Computed values

C5H5BrClN (Pca21) | DFT-HSE06 | calculated bandgap 4.06 eV
Zn(O2)Cl2 (P-1) | DFT-HSE06 | calculated bandgap 4.93 eV
Zn2TlCs3Br8 (P-3m1) | DFT-HSE06 | calculated bandgap 4.11 eV
Cr2MnNa3O6 (C2/m) | DFT-HSE06 | calculated bandgap 2.94 eV
Mg3Ge2 (P43212) | DFT-HSE06 | calculated bandgap 0.00 eV
Sr6As3P (P21/c) | DFT-HSE06 | calculated bandgap 1.41 eV
V2Rh2Pd (P4/mbm) | DFT-r2SCAN | calculated bandgap 0.00 eV
Cs2TeS4 (C2/m) | DFT-HSE06 | calculated bandgap 2.18 eV
FeNiTeO6 (P4_2nm) | DFT-HSE06 | calculated bandgap 1.45 eV
pyrochlore cadmium osmate | DFT-HSE06 | calculated bandgap 1.58 eV; vs expt.: band gap = 0.08 eV (pyrochlore, resistivity)
Cs2PtBr4Cl2 (I4/mmm) | r2SCAN+rVV10 | calculated bandgap 1.37 eV
TlBH4 (F-43m) | DFT-HSE06 | calculated bandgap 4.89 eV
CaOHF (Pmn2_1) | DFT-HSE06 | calculated bandgap 6.94 eV
V7Ti6 (R-3m) | DFT-r2SCAN | calculated bandgap 0.00 eV
NiSrOS (P4/nmm) | DFT-r2SCAN | calculated bandgap 0.72 eV
Ti2Sc4Si3C3 (C2/c) | DFT-r2SCAN | calculated bandgap 0.00 eV